Simulation summary

formula	space group	case	theory	remark	work function [eV]	observed
TiIrSi(010)	Pnma, no. 62	slab thickness = 7.7 Å	DFT-PBEsol	-	4.7	-
Co$_{2}$Al(11$\bar{2}$0)	P$\bar{3}$m1, no. 164	slab thickness = 4.0 Å	DFT-r2SCAN	doubtful	4.5	-
Pd	Fm-3m	(111) surface, 6.8 Å film	DFT-PBEsol	-	5.3	work function 5.55 eV ((111) face)
LaIrSi3	I4mm	(100) surface, 8.5 Å film	r2SCAN+rVV10	-	4.2	-
PdPtSbI(11$\bar{2}$0)	P3m1, no. 156	slab thickness = 4.2 Å	r2SCAN+SOC	-	4.5	-
marcasite FeTe2	Pnnm	(001) surface, 5.8 Å film	DFT-PBEsol	doubtful	4.7	-
WMo	-	(010) film, about 9 Å thick ({110} on the underlying cubic axes), with Nb for the outermost Mo	DFT-PBE	-	4.6	-
CaSiTe$_{3}$	R3m, no. 160	2D sheet, 1L nanosheet	r2SCAN+rVV10	doubtful	4.9	-
HfSi	-	(100) film, about 14 Å thick	DFT-r2SCAN	-	2.6	-
VSnS$_{3}$Se	P2$_{1}$/m, no. 11	2D sheet, 2-layer-thick film	DFT-r2SCAN	-	5.9	-
Mo	Im-3m	(001) surface, 11.1 Å film	DFT (LDA)	-	4.2	work function 4.4 eV (single crystal, (001) face)
Al$_{5}$InN$_{6}$(010)	C2/m, no. 12	slab thickness = 4.4 Å	DFT-PBEsol	-	4.5	-
PdSe2	Pa-3	(010) surface, 12.5 Å film	DFT-r2SCAN	-	4.9	PdSe2 (puckered pentagonal layered, Pbca): work function 4.88 eV (film, 20 layers, Kelvin probe force microscopy)
fluorite-type CoSi2	Fm-3m	(111) surface, 9.2 Å film	DFT-PBEsol	-	5.2	CoSi2 (Fm-3m): work function 4.4 eV (approximate mid-value of reported values)
BiMoN$_{3}$	-	point defect $\mathrm{C_{N}}$ (1-fold site) in a sheet, 16.7% C-doped	DFT-PBEsol	doubtful	7.6	-
MoCrC$_{2}$(10$\bar{1}$0)	P$\bar{3}$m1, no. 164	slab thickness = 4.9 Å	DFT-PBEsol	doubtful	4.6	-